We ran PBE+U on Cu2CoSnS4 (I-42m) and found that its length of lattice vector a is 5.449 angstrom and its lattice constant c is 10.856 angstrom. When Cu2CoSnS4 (I-42m) is measured, a = 5.402, c = 10.805 Å (stannite, 300 K).
We ran r2SCAN on orthorhombic SmScO3 (samarium scandate) (Pnma) and found that its E_form is -3.83 eV per atom.
When tetragonal YB4 (yttrium tetraboride) (P4/mbm) is calculated with revPBE, the E_form is -0.59 eV per atom. In experiments on it, the formation enthalpy is -0.5425 eV/atom (UB4 type, 298 K, reaction calorimetry with Pt).
We ran OFR2 on 2H-molybdenum diselenide (P6_3/mmc) and found that its atomic volume is 20.8 Å³/atom.
When C15 V2Ta is calculated with PBEsol, the spin magnetic moment μS on the tantalum atom is 0.00 μB and the spin magnetic moment μS on the vanadium atom is 0.00 μB.
We ran rVV10 on cubic Laves phase Pt2Nd and found that its length of lattice vector a is 7.887 angstrom. Experiment gives it a = 7.694 Å (diffraction).
When CdI2-type manganese(II) iodide is calculated with PBE+D3 (remark: D3 may have made this false), the calculated band gap is 1.47 eV. Experimentally, MnI2 (P-3m1) has a band gap of 4.4 eV (film, 1 layer, scanning tunnelling microscopy and spectroscopy).
When Ru2MnGe (Fm-3m) is calculated with SCAN, the spin magnetic moment μS on the manganese atom is 3.31 μB. In experiments on it, the ordered moment is 3.8 μB (for Mn, neutron diffraction).
When spinel Sc2ZnS4 (on the r2SCAN structure) is calculated with HSE06, the calculated band gap is 1.57 eV. Experiment gives it a band gap of 2.07 eV (powder, diffuse reflectance).
When hexagonal Co3CeB2 (P6/mmm) is calculated with HSE06+D3, the spin magnetic moment μS on the cerium atom is 0.91 μB and the spin magnetic moment μS on the cobalt atom is 1.24 μB.
When rocksalt calcium oxide is calculated with r²SCANh (remark: of the electrons alone, at long wavelengths), the index of refraction is 1.84 and the birefringence is 0.000. Experimentally, it has a refractive index of 1.833 (lime, rock-salt, at 656 nm).
We ran r²SCAN0 on hexagonal In3Lu5 (P6_3/mcm) and found that its E_form is -0.51 eV per atom.
When monoclinic HfB2O5 (P2_1/c) is calculated with vdW-DF3-opt2, the single-crystal elastic constant C33 is 443 GPa, the single-crystal elastic constant C44 is 152 GPa and the single-crystal elastic constant C66 is 134 GPa.
When tetragonal K2CeP2O8 (I4_1/amd) is calculated with optB86b-vdW, the length of lattice vector a is 6.880 angstrom and the lattice constant c is 17.708 angstrom. As measured, it has a = 7.032, c = 16.68 Å (diffraction).
We ran HSE06 on cubic Al2Gd (Fd-3m) and found that its single-crystal elastic constant C33 is 177 GPa, its single-crystal elastic constant C44 is 62.8 GPa and its single-crystal elastic constant C66 is 62.8 GPa. In the lab, Al2Gd (Fd-3m) shows a C44 of 64.61 GPa (4 K, measured elastic constants).
When LaCuOS (P4/nmm) (on the r2SCAN structure) is calculated with r²SCANh, the calculated lowest direct bandgap is 2.70 eV. Experimentally, it has a band gap of 3.1 eV (298 K).
When ε-Cu3Sn (Cmcm) is calculated with r²SCAN0, the length of lattice vector a is 5.353 angstrom, the cell parameter along the b axis is 48.360 angstrom and the lattice constant c is 4.333 angstrom. As measured, it has a = 5.52, b = 47.79, c = 4.333 Å (293 K, diffraction, on the paper's own axes).
When Na2In2SiS6 (Cc) is calculated with r2SCAN, the binding energy per atom relative to free atoms is 3.70 eV per atom.
We ran revTPSS on normal spinel magnesium aluminate and found that its E_form is -3.04 eV per atom. In experiments on it, the formation enthalpy is -3.426 eV/atom (spinel, 298.15 K, equilibrium).
We ran SCAN on alpha-Al2O3 (R-3c) and found that its rigidity modulus μ of the isotropic aggregate is 169 GPa, its polycrystalline Young's modulus E is 417 GPa, its isotropic Poisson's ratio is 0.235, its single-crystal elastic constant C11 is 512 GPa, its single-crystal elastic constant C12 is 168 GPa and its single-crystal elastic constant C13 is 122 GPa. As measured, Al2O3 (R-3c) has a shear modulus of 160 GPa (typical, >99% Al2O3 sintered ceramic), a Young's modulus of 380 GPa (α), a Poisson's ratio of 0.25 (engineering ceramic), a C11 of 496 GPa (α, single crystal), a C12 of 162.6 GPa (sapphire, single crystal) and a C13 of 116 GPa (corundum, 298 K).
We ran HSEsol on ZrSiO4 (I41/amd) and found that its single-crystal elastic constant C33 is 510 GPa, its single-crystal elastic constant C44 is 114 GPa and its single-crystal elastic constant C66 is 49.3 GPa. Experiment gives it a C33 of 490 GPa (ultrasonic pulse superposition and phase comparison), a C44 of 113.5 GPa (zircon, 293 K, resonant ultrasound spectroscopy) and a C66 of 48.5 GPa (zircon, single crystal, set iii of three).
We ran B3LYP on tetragonal Cu3Ba2O4Cl2 (I4/mmm) and found that its calculated band gap is 1.92 eV.
We ran r2SCAN on LiZnN (F-43m) and found that its binding energy per atom relative to free atoms is 3.00 eV per atom.
We ran vdW-DF2 on cotunnite-type calcium hydride and found that its E_form is -0.72 eV per atom. In the lab, it shows a formation enthalpy of -195 kJ/mol (single crystal, 298 K).
When Heusler FeCo2Ge is calculated with LDA, the magnetic moment per atom is 1.25 μB per atom. In experiments on FeCo2Ge (Fm-3m), the saturation moment per atom is 1.42 μB (polycrystal, saturation magnetisation at 5 K).
We ran HSE06 on cubic Pt2Er (Fd-3m) and found that its atomic volume is 18.2 Å³/atom. In experiments on it, the volume is 18.11 Å³/atom (diffraction).
We ran B3LYP on rocksalt potassium bromide (Fm-3m) and found that its TO phonon wavenumber at the Brillouin zone centre is 99.1 1/cm. When it is measured, the zone-centre TO phonon is 114 cm⁻¹.
We ran PBEsol on hexagonal Ti5Ge3 (P6_3/mcm) and found that its E_form is -0.77 eV per atom. Experimentally, Ti5Ge3 (P63/mcm) has a formation enthalpy of -558.4 kJ/mol, or -0.7234 eV/atom (powder, 298 K, Knudsen effusion mass spectrometry).
We ran PBE on CsOH (Cmc21) and found that its length of lattice vector a is 4.448 angstrom, its cell parameter along the b axis is 11.759 angstrom and its lattice constant c is 4.552 angstrom.
We ran r²SCAN+D4 on monoclinic V6O13 (hexavanadium tridecaoxide) (C2/m) and found that its length of lattice vector a is 11.845 angstrom, its cell parameter along the b axis is 3.649 angstrom, its lattice constant c is 10.105 angstrom and its crystallographic angle β is 100.75 deg. Experimentally, it has a = 11.922, b = 3.68, c = 10.138 Å (on the paper's own axes).
We ran vdW-DF2 on cubic BaZrO3 (Pm-3m) (remark: without LO-TO splitting) and found that its top zone-centre optical mode is 466 1/cm. Experimentally, it has a highest zone-centre phonon of 516 cm⁻¹ (cubic perovskite, single crystal, infrared reflectivity with Kramers-Kronig analysis).
We ran LDA on Magnéli phase tetratitanium heptoxide and found that its calculated band gap is 0.00 eV. Measurements on Ti4O7 (phase not stated) find an optical gap of 0.25 eV (low-temperature phase, approximate, optical absorption onset).